O6Si2Zr (C2/c, #15) by r²SCAN+rVV10 => theoretical band gap 5.6 eV
cubic Dy2O3, treated as non-magnetic by r²SCAN+U (remark: 4f levels left out) => theoretical band gap 4.5 eV; vs observed: Dy2O3 (Ia-3): band gap 4.9 eV (optical edge)
Nb2O9Sr4 (P63/m, #176) by G0W0 with spin-orbit coupling => theoretical band gap 6.2 eV
ordered Sr0.2Ca0.8O (C2/m, #12) by an optimally tuned hybrid with spin-orbit coupling => theoretical band gap 6.2 eV